Calculated properties

Within SevenNet-0 (machine-learned potential), Zn4Hg2Se2TeS3 in C2 is found to have an energy of formation of -0.50 eV per atom.

CdGa2O4 in Fd-3m (on the lattice of ZnGa2O4) was studied in hybrid DFT (HSE06), where its calculated smallest direct gap equals 4.147 eV. When unstrained CdGa2O4 (Fd-3m) is measured, the band gap is 3.5 eV (powder, diffuse reflectance).

monoclinic ordered ScOI0.5Br0.5 in #12 was studied in MACE-MPA-0+D3(BJ) (machine-learned potential), where its volume equals 20.9 Å³ per atom.

trigonal ZnAgCu in #156 was studied in hybrid DFT (HSE06), where its energy of formation equals 0.01 eV per atom.

Within RS-DDH, monoclinic InTaO4 (indium orthotantalate) in #12 (+1.5% uniaxial strain along [010]) is found to have a calculated smallest direct gap of 6.495 eV.

Within DFT (PBEsol), Hf2ZrTa3Mn6 in Cmmm (remark: doubtful: it relaxed to a cell whose proportions differ from the given one's by over 8%) is found to have an energy of formation of -0.20 eV per atom.

trigonal Ga5AlP3As3 in #156 was studied in DFT-LDA (remark: doubtful: it includes the strain energy of another functional's geometry), where its energy of formation equals -0.39 eV per atom.

Within PET-OMat-S (machine-learned potential), rhombohedral InAl2B2As5 in #160 (+2.25% shear strain between [11-20] and [0001]) (remark: without LO-TO splitting) is found to have a top optical phonon of 613 cm⁻¹.